compound; space group; functional; result; expt.
CdLi2SiTe4; #111; DFT-HSE06; "calculated least direct gap 1.50 eV; density 4.48 g/cm³"; -
O3PbSe; #11; DFT-HSE06; calculated least direct gap 4.12 eV; band gap 3.17 eV
AuLuTe2; #113; DFT-HSE06; calculated least direct gap 0.89 eV; -
HgI2; #62; HSE06+D3; "calculated least direct gap 2.27 eV; density 6.46 g/cm³; energy above competing phases 13 meV/atom"; "HgI2 (tetragonal, P42/nmc): band gap 2.13 eV (298 K); HgI2 (α (red, tetragonal), P42/nmc): density 6.3 g/cm³"
GaAl4As5; Imm2; r²SCAN+rVV10; calculated least direct gap 1.78 eV; -
Li3Br3(ClO2)2; P2; DFT-HSE06; calculated least direct gap 2.80 eV; -
Fe2SiTi; #139; DFT-r2SCAN; calculated least direct gap 0.87 eV; Fe2SiTi (full Heusler L2_1, Fm-3m): band gap 0.4 eV (film, 300 K, optical absorption)
CFLiO3Sr; #174; r²SCAN+rVV10; calculated least direct gap 5.41 eV; -